Computed values

r2SCAN+rVV10 predicts that Sr2ZrO4 [Cmce] has an average volume per atom of 15.3 Å3/atom.

r2SCAN+rVV10 predicts that LaHCl [R-3m] has an average volume per atom of 22.2 Å3/atom.

r2SCAN+rVV10 predicts that Ba5W2O11 [C2/m] has an average volume per atom of 16.0 Å3/atom.

r2SCAN+rVV10 predicts that Th2PaSbO5 [P4/nmm] has an average volume per atom of 16.3 Å3/atom.

r2SCAN gives CaPaGe3 [Immm] an average volume per atom of 22.3 Å3/atom.

r2SCAN predicts that SrSc2O4 [Fd-3m] has an average volume per atom of 14.2 Å3/atom.

r2SCAN+rVV10 gives LaSbTe [I4/mmm] an average volume per atom of 31.1 Å3/atom.

PBE predicts that antiperovskite La3InN [Pm-3m] has an average volume per atom of 27.2 Å3/atom. In the lab, it shows a volume of 26.96 Å³/atom (diffraction).

r2SCAN+rVV10 gives UO2Br2 [R-3m] an average volume per atom of 22.1 Å3/atom.

PBE predicts that rocksalt TiC [Fm-3m] has an average volume per atom of 10.2 Å3/atom. Experimentally, TiC (Fm-3m) has a volume of 10.13 Å³/atom (diffraction).

r2SCAN+rVV10 gives Rb2CuHS2 [P2_1/m] an average volume per atom of 27.4 Å3/atom.

r2SCAN predicts that KVO2(OH)2 [P2_1] has an average volume per atom of 13.6 Å3/atom.

r2SCAN predicts that BaSbO3 [Fm-3m] has an average volume per atom of 15.3 Å3/atom.

r2SCAN predicts that Pt5GaP [P4/mmm] has an average volume per atom of 15.1 Å3/atom.

r2SCAN predicts that In(SO4)(OH) [Cc] has an average volume per atom of 12.2 Å3/atom.

r2SCAN gives TbTh2Al6 [Cmmm] an average volume per atom of 23.1 Å3/atom.